Crystal & Symmetry & Case & Functional & Remark & Result & experimental value \\
\hline
Hf$_3$TaC$_4$ & R-3m & - & PET-OMat-S (machine-learned potential) & - & formation energy -0.95 eV per atom & - \\
SiGe & Ama2 & uniaxial [100] strain of +1.6%, laterally clamped & DFT (PBEsol) & without LO-TO splitting & highest optical phonon frequency at Γ 460 1/cm & Si0.5Ge0.5 (diamond-type random alloy, Fd-3m): highest zone-centre phonon 490 cm⁻¹ (film, 300 K, Raman scattering) \\
CoFe & Pm-3m & +1% uniaxial strain along [111] & RPBE & - & net spin moment 2.28 Bohr magnetons per atom & unstrained CoFe (Pm-3m): saturation moment per atom 2.5 μB (0 K) \\
TiCu & Pm-3m & in the unit cell of ScCu & DFT (PBE) & - & compression modulus 56 GPa & - \\
AgZr2 & Cmmm & - & WC & - & DOS within ~0.2 eV of E$_F$ 1.521 states/eV per atom & - \\
CdZnSSe & P3m1 & biaxial ε$_∥$ = -1%, (0001) plane & DFT (PBE) & - & ε$_{zz}$ (z normal to the (0001) plane) 0.698 % & - \\
WSeTe & - & 2D sheet, +6% uniaxial strain along the shortest lattice vector, other dimensions fixed & vdW-DF2 & - & electron work function 5.29 eV & - \\
Zr$_3$Si$_3$N$_8$ & R3 & - & PET-OMat-S+D3(BJ) (machine-learned potential) & without LO-TO splitting & highest optical phonon frequency at Γ 903 1/cm & - \\
NiPd & P-3m1 & - & DFT (PBEsol) & - & crystal density 10.76 g/cm3; mean NN distance 2.499 angstrom; a 2.646 angstrom; lattice constant c 8.402 angstrom; average Pd-site bond length (12 nearest neighbors) 2.673 angstrom & - \\
rock salt PbTe & Fm-3m & - & DFT (r2SCAN) & - & mean atomic volume 34.7 Å³/atom & volume 33.61 Å³/atom (298 K, diffraction) \\
T′-La$_2$CuO$_4$ & - & - & DFT (PBEsol) & - & a 3.962 angstrom; lattice constant c 12.49 angstrom; crystal density 6.867 g/cm3; mean NN distance 2.194 angstrom; distance from copper to the closest atom in its first coordination shell 1.981 angstrom; longest center-to-vertex distance in the Cu coordination polyhedron 1.981 angstrom & a = 3.81, c = 13.18 Å (tetragonal); La2CuO4 (Cmce): density 7.03 g/cm³ (single crystal, annealed in N2) \\
MgSiN2 & R3m & - & DFT (PBEsol) & without LO-TO splitting & highest optical phonon frequency at Γ 1045 1/cm & MgSiN2 (wurtzite-derived orthorhombic, Pna21): highest zone-centre phonon 1026 cm⁻¹ (powder, Raman) \\